Calculated properties

trigonal HfZrCrN₃ (P3m1) was studied in DFT (LDA), where its magnetization M equals 0.33 μ_B/atom.
Within DFT-PBE, trigonal ordered Mg₀.₅Cd₀.₅ (P3m1) (+4.5% equibiaxial strain in (0001), other strain components zero) is found to have an average in-plane normal stress (+ tensile, − compressive) of 3.000 GPa.
Within HSE06@PBE, a sheet of InGaSSe (+1% biaxial strain in its plane) is found to have an electron affinity χ of 4.41 eV.
tetragonal ZrCuSiAs (P4/nmm) (+2% equibiaxial strain in (001), other strain components zero) was studied in DFT-r2SCAN, where its density of states within about 0.2 eV of the Fermi energy equals 0.158 states/eV per atom, its ΔE vs. the undeformed cell equals 12.53 meV atom⁻¹ and its average in-plane normal stress (+ tensile, − compressive) equals 6.023 GPa.
Within DFT-PBE, tetragonal ordered Sn₀.₅Ge₀.₅Se₂ (I4̄) (under biaxial strain of -0.75% in the (001) plane) is found to have a conduction-band effective mass of 0.27 m0.
Within rigid-ion Morse (force field), Ba3ZrTi2O9 (Cmmm) (-1.5% uniaxial strain along [100]) is found to have a volume per atom of 13.4 Å3/atom.
Within DFT-PBEsol, hexagonal ordered Nb₀.₅Ta₀.₅N (P6̄m2) (under biaxial strain of -1% in the (0001) plane) is found to have a calculated band gap of 0.00 eV.
Within Stillinger-Weber (force field), trigonal Cd₄Hg₂SSe₅ (P3m1) (remark: without LO-TO splitting) is found to have a highest-frequency Γ mode without LO–TO splitting of 352 cm⁻¹.
orthorhombic SnSi₅ (Imm2) was studied in PET-OMAD-S (machine-learned potential) (remark: without LO-TO splitting), where its highest-frequency Γ mode without LO–TO splitting equals 488 cm⁻¹.
trigonal Sc₂Ge₂Te₅ (P3̄m1) (under an applied pressure of 8 GPa) was studied in PBEsol0, where its calculated band gap equals 0.99 eV.
SrCaPt3O8 (R3m) (-0.8% uniaxial strain along [11-20]) was studied in DFT-PBE (remark: doubtful: the k-points may have missed a band edge, or a crossing of bands), where its conduction-band effective mass equals 2.18 m0.
rhombohedral dibismuth tritelluride (Bi₂Te₃) (R3̄m) (under biaxial strain of +0.8% in the (0001) plane) was studied in DFT (LDA) (remark: without LO-TO splitting), where its highest-frequency Γ mode without LO–TO splitting equals 139 cm⁻¹. As measured, unstrained Bi2Te3 (rhombohedral tetradymite-type, R-3m) has a highest zone-centre phonon of 138.7 cm⁻¹ (single crystal, 15 K, polarized Raman).
Within DFT-PBE, SnTi2O6 (C222) (remark: doubtful) is found to have a conduction-band effective mass of 1.75 m0.
trigonal Ga₂AlN₂Sb (P3m1) was studied in DFT-PBE, where its volume per atom equals 17.0 Å3/atom.
Within DFT-PBE, alpha-Zn3P2 (P42/nmc) (+1.6% biaxial strain in the (001) plane, other dimensions held) (remark: doubtful: the gap is so narrow that the bands may be inverted) is found to have a directionally averaged hole effective mass (harmonic mean) of 0.188 m0.
Within PET-MAD-S 1.6 (machine-learned potential), Th2Si (I4/mcm) (remark: without LO-TO splitting) is found to have a highest-frequency Γ mode without LO–TO splitting of 261 cm⁻¹.
Within DFT-PBE, tetragonal ordered ZnSe₀.₅Te₀.₅ (P4̄m2) (remark: without LO-TO splitting) is found to have a highest-frequency Γ mode without LO–TO splitting of 184 cm⁻¹.
Within DFT-r2SCAN, anti-NiAs-type niobium(III) nitride is found to have a density of 8.331 g/cm3, an average distance from each atom to its closest neighbor of 2.211 Å, an a-axis length of 2.969 Å, a c of 5.584 Å and a minimum distance from Nb to any other atom of 2.211 Å. In the lab, it shows a = 2.97, c = 5.55 Å (δ'). In the lab, NbN (fcc, Fm-3m) shows a density of 8.4 g/cm³ (298 K).
Within rev-vdW-DF2, rhombohedral MnPTe₃ (R3̄) is found to have an a-axis length of 6.888 Å, a c of 17.94 Å, a density of 6.334 g/cm3 and an average distance from each atom to its closest neighbor of 2.523 Å.
NiPO4 (P3121) was studied in MACE-MPA-0 (machine-learned potential), where its B0 equals 26 GPa.
Within HSEsol, trigonal HfSi₂C₃ (P3m1) is found to have a calculated band gap of 1.22 eV.
Within SevenNet-0 (machine-learned potential), InGa3O6 (Cm) is found to have a ΔEf of -1.80 eV/atom.
Within DFT-PBE, tetragonal ordered Sn₀.₂₅Si₀.₇₅ (P4̄m2) (under biaxial strain of +1.5% in the (001) plane) is found to have a strain perpendicular to the (001) plane of -1.176 %.
Within DFT (LDA), monoclinic ordered Ga₀.₇₅Al₀.₂₅As₀.₇₅Sb₀.₂₅ (Cm) (uniaxial strain ∥ [001]: -1.6%) (remark: doubtful: the gap is so narrow that the bands may be inverted) is found to have a conduction-band effective mass of 0.03 m0.